Simulation summary

DFT (PBEsol) gives WZ aluminum arsenide (on the lattice of GaAs) (remark: without LO-TO splitting) a highest phonon wavenumber at q = 0 (without LO–TO splitting) of 356 cm⁻¹. As measured, unstrained AlAs (zinc blende, F-43m) has a highest zone-centre phonon of 363 cm⁻¹ (Raman).